| crystal | symmetry | case | functional | result | experiment |
|---|---|---|---|---|---|
| Li2CdSnS4 | Pmn21 | - | r2SCAN, of the electrons alone, at long wavelengths | birefringence Δn 0.095; refr. index 2.140 | - |
| Nb3Mo5 | Im-3m | - | DFT (r2SCAN) | bandwidth of hyperbolic dispersion 0.00 eV; C* 1; CIELAB lightness 81.3; red–green coordinate a* -1; CIELAB yellow-blue coordinate b* 0.0; minimum principal-axis plasma energy ħω_p,min 7.74 eV | - |
| CoPdSn4 | P4/mmm, #123 | - | r2SCAN, with independent particles | film k at 193 nm 2.27; film refractive index at 193 nm 1.01; thickness giving an optical density (OD) of 3 at a wavelength of 193 nm 50 nm | - |
| Cu2ZnSiTe3S | P1, #1 | window: 150 450 | hybrid DFT (HSE06) | position of the strongest Raman peak between 150 and 450 cm⁻¹ (HSE06) 221 cm⁻¹; HSE06 differential Raman cross section per unit volume of the most intense peak between 150 and 450 cm⁻¹ 3349.1 10⁻⁹ per cm and steradian; HSE06 differential Raman cross section per unit volume summed over all non-LO lines between 150 and 450 cm⁻¹ 6817.7 10⁻⁹ per cm and steradian; integrated intensity of the strongest Raman peak between 150 and 450 cm⁻¹ relative to the whole spectrum (HSE06) 36 %; maximum phonon frequency ω_max at Γ (HSE06, no NAC) 441 cm⁻¹ | - |
| Tl2SnS3 | Cmcm, #63 | - | hybrid DFT (HSE06) | average volume per atom 29.2 Å³ per atom | Tl2SnS3 (C2/m): volume = 27.15 Å³/atom (diffraction) |
| ilmenite-type ZnTiO3 | R-3 | (0001) surface | r2SCAN+U | surface energy 0.72 J/m2 | - |
| Hf3B3C | Cmcm | - | DFT (r2SCAN) | average volume per atom 11.6 Å³ per atom | - |
| HfVO4 | P2/c, #13 | - | r2SCAN+U | magnetic moment per atom 0.00 μB per atom | - |